Calculated properties

compound; space group; functional; mean atomic volume [Å^3/atom]; lab value
rhombohedral Ag₃AuTe₂; R32; DFT (PBEsol); 24.1; Ag3AuTe2 (I4132): volume 23.30 Å³/atom (diffraction)